DFT results

Y3ScO6 (P3m1) by DFT-PBEsol => calculated band gap 3.65 eV
MoSe₂Te₂W (P3m1, no. 156) by optB88-vdW => volume 24.2 Å³/atom
copper sulfide (Cu₃S₂) (P4mm, no. 99) by PET-OMAD-S (machine-learned potential) => volume 14.5 Å³/atom
Hf2ZrTiO8 (Pm), -2.4% biaxial strain in the (001) plane, other dimensions held by DFT-PBEsol => electron effective mass 3.57 m_e
Tl-Mg compound Tl₃Mg (P6₃/mmc, no. 194), +3% uniaxial strain along [11-20], other dimensions held by DFT (r2SCAN) (remark: doubtful) => density of states within about 0.2 eV of the Fermi level 0.424 states/eV per atom
barium tin hafnium oxide (BaSnHf₂O₆) (Pmm2, no. 25) by SevenNet-0 (machine-learned potential) => lowest optical phonon at the zone centre (negative if imaginary) 47.59 cm⁻¹
lithium titanium iridium boride (Li₃Ti₂Ir₃B) (R3m, no. 160) by DFT-PBEsol => volume 12.6 Å³/atom
lead barium zirconium oxide (PbBaZr₂O₆) (P4/mmm, no. 123) by DFT-PBEsol => formation energy -2.95 eV/atom
Al by DFT-PBE => lattice constant a 4.042 Å, density 2.714 g/cm³, mean distance to the nearest neighbour 2.858 Å, shortest distance from Al to another atom 2.858 Å [measured: a = 4.05 Å (fcc, 298 K, X-ray diffraction), density 2.7 g/cm³ (fcc)]
titanium niobium aluminum carbide (TiNbAlC) (P6̄m2, no. 187) by PET-OMAD-S (machine-learned potential) => formation energy -0.69 eV/atom
HfGeO4 (Cmmm) by DFT-PBE => transverse speed of sound in a polycrystal 3.744 km/s, elastic Debye temperature 553.1 K
LiCdMnF6 (C2/c) by PBE+U => lattice constant a 5.366 Å, lattice constant b 8.826 Å, lattice constant c 9.756 Å, β of the conventional cell 91.10 °
zincblende GeSi, +1.6% biaxial strain in the (110) plane, other dimensions held by PET-MAD-S 1.6 (machine-learned potential) => energy relative to the unstrained cell 6.273 meV/atom, mean in-plane stress, positive in tension 2.858 GPa
TaMoSe4 (P-6m2) by DFT (LDA) => volume 20.4 Å³/atom
GeO₈Si₂Ti (Imm2, no. 44) by DFT (r2SCAN) => density 4.762 g/cm³, mean distance to the nearest neighbour 1.790 Å, lattice constant a 6.109 Å, lattice constant b 6.184 Å, lattice constant c 5.624 Å, mean distance from the Ti site to its 6 nearest neighbours 1.928 Å
Cd₃STe₂ (Cm, no. 8) by DFT (r2SCAN) => hole mass (harmonic mean over directions) 0.229 m_e
CN₂Ta₃ (Imm2, no. 44) by DFT (LDA) (remark: doubtful: it includes the strain energy of another functional's geometry) => energy relative to the Amm2 order 4.056 meV/atom
BiTaN2Cl2 (Cmmm) by SCAN (remark: doubtful: the k-mesh, or the interpolation on it, may be too coarse) => density of states within about 0.2 eV of the Fermi level 0.176 states/eV per atom
Au-In compound AuIn (P4/mmm, no. 123) by PBE+D3 => density of states within about 0.2 eV of the Fermi level 0.423 states/eV per atom
Au-Bi compound Au₃Bi₂ (P3̄m1, no. 164) by PET-OMAD-S (machine-learned potential) (remark: doubtful: it relaxed to a cell whose proportions differ from the given one's by over 8%) => formation energy 0.02 eV/atom
cobalt tin sulfide (Co₃Sn₂S₂) (R3̄m, no. 166), -3% biaxial strain in the (11-20) plane by PET-OMat-S (machine-learned potential) => energy relative to the unstrained cell 18.52 meV/atom, mean in-plane stress, positive in tension -6.537 GPa
tungsten molybdenum oxide (WMoO₆) (Cmm2, no. 35) by WC (remark: doubtful) => electron effective mass 0.41 m_e
Ag4S3 (R-3m) by PET-OMat-S (machine-learned potential) => elastic constant C11 77.64 GPa, elastic constant C12 74.69 GPa, elastic constant C13 65.65 GPa, elastic constant C33 80.14 GPa, elastic constant C44 9.01 GPa
Fe-Ni compound Fe₂Ni (I4/mmm, no. 139) by MEAM (force field) => volume 11.6 Å³/atom
indium aluminum nitride (InAlN₂) (P3m1, no. 156), +2% biaxial strain in the (0001) plane by DFT-PBE => lowest optical phonon at the zone centre (negative if imaginary) 148.5 cm⁻¹
Ru (Fm3̄m, no. 225) by DFT (r2SCAN) => volume 13.6 Å³/atom [measured: Ru (P63/mmc): volume 13.55 Å³/atom (diffraction)]
zinc oxide (ZnO), +2% uniaxial strain along [11-20], other dimensions held by Tersoff (force field) => energy relative to the unstrained cell 2.693 meV/atom, uniaxial stress, positive in tension 3.474 GPa
Ge₂Si (P3m1, no. 156) by DFT-PBE => bulk modulus 70 GPa
InI3, sheet by rSCAN => electron affinity 4.53 eV
Ba2ZrSi2O8 (P4bm) by MACE-MPA-0 (machine-learned potential) => volume 15.9 Å³/atom
InVSe4 (P3m1), no spin by PBE+D3(BJ) => lattice constant a 3.528 Å, lattice constant c 23.49 Å, density 6.315 g/cm³, mean distance to the nearest neighbour 2.621 Å
LaSO (Cmce), -0.75% biaxial strain in the (001) plane by DFT (r2SCAN) => energy relative to the unstrained cell 1.232 meV/atom, mean in-plane stress, positive in tension -1.282 GPa